DFT results

crystal & symmetry & system & functional & remark & calculated bandgap energy [eV] & lab value \\
\hline
Sc5Si2Te2 & - & (001) film, slab thickness of about 11 Å, indexed in the ordered cell, Sc atoms nearest the surface replaced with La & optPBE-vdW & - & 0.00 & - \\
K2Cd2F2BrCl3 & Pm & - & HSE06 & - & 4.82 & - \\
cesium mercury tin sulfide (Cs2Hg3Sn2S8) & P-1 & - & optB88-vdW & - & 1.42 & - \\
cadmium mercury telluride (CdHg3Te4) & R3m & - & HISS & - & 0.47 & - \\
NbCoGe & P63mc & (11-20) surface, 4.0 Å film & LDA & - & 0.00 & - \\
palladium phosphide (Pd2P) & Fm-3m & - & r2SCAN & - & 0.00 & - \\
magnesium zinc sulfide (MgZn2S3) & I-4m2 & (100)-oriented surface, 3.8 Å slab & PBEsol & - & 2.96 & - \\
hafnium zirconium carbide (HfZr4C4) & I4/m & (101)-oriented surface, 11.8 Å slab & HSE06 & - & 0.00 & - \\
Ruddlesden-Popper Sr2TiO4 & I4/mmm & - & HSEsol & - & 3.45 & band gap = 3.5 eV (powder, UV-Vis against BaSO4) \\
TaNbMoMn intermetallic & P4mm & (110)-oriented surface, 8.8 Å slab & MS0 & - & 0.00 & - \\
Ba2Au5Ga intermetallic & I4mm & (100)-oriented surface, 9.8 Å slab & HSE12 & - & 0.00 & - \\
lutetium palladium silicide (LuPdSi) & Fdd2 & - & PBEsol & doubtful: it relaxed to a cell whose proportions differ from the given one's by over 8% & 0.00 & - \\
Zr4Co intermetallic & Ibam & (110)-oriented surface, 10.9 Å slab & PBEsol & - & 0.00 & - \\
CoZnSn intermetallic & - & (100) film, slab thickness of about 10 Å, indexed in the ordered cell, Co atoms nearest the surface replaced with Cu & LDA & - & 0.00 & - \\
BaCaPb intermetallic & P4/nmm & (100)-oriented surface, 10.5 Å slab & HSE06 & - & 0.29 & - \\
La2Pd2Au3 & C2/m & (001) surface, 13.4 Å film & HSE06 & - & 0.00 & - \\
cesium copper chromium telluride (Cs2Cu2CrTe4) & C2/m & - & HSE12s & - & 0.00 & - \\
palladium phosphide (Pd4P) & I41/a & (110)-oriented surface, 3.6 Å slab & HSE06 & - & 0.00 & - \\
AuCuIn4 intermetallic & P4/mmm & (101)-oriented surface, 14.8 Å slab & PBEsol & - & 0.00 & - \\
Y4Lu4C3N & C2/m & - & HSE06 & - & 0.00 & - \\
PdNiCu4 intermetallic & - & (110) film, ~9 Å thick, outermost Cu replaced by Zn & HSE06 & - & 0.00 & - \\
Hf3Zr6Ti3Fe2Se4 & P31m & - & HSE06 & - & 0.00 & - \\
Ca6Cu6AsP3Sb2 & P-6 & - & HSE06 & - & 0.27 & - \\
zirconium copper aluminum silicide (Zr3CuAl3Si2) & P-62m & (10-10)-oriented surface, 17.4 Å slab & LDA & - & 0.00 & - \\
gold aluminum telluride (AuAlTe2) & I-42d & - & PBE0 & - & 1.76 & - \\
scandium indium nitride (Sc2InN) & - & (10-10) film, approximately 14 Å thick, indexed in the unit cell of the ordered structure & HSE06 & - & 0.00 & - \\
Pb2SO5 & C2/m & - & r2SCAN+rVV10 & - & 3.52 & - \\
magnesium cadmium zinc selenide (MgCdZnSe3) & Imm2 & (010)-oriented surface, 8.3 Å slab & PBEsol+D3 & - & 1.84 & - \\
Sc4ZrAg intermetallic & P4/mmm & - & SG4 & - & 0.00 & - \\
Sr8N4O & F-43m & (001)-oriented surface, 5.4 Å slab & HISS+SOC & - & 0.00 & - \\
Fe2Co2PtNi intermetallic & P-3m1 & - & HSEsol & - & 0.00 & - \\
Rb2Al2Se3S & P1 & - & HSE12s & - & 3.79 & - \\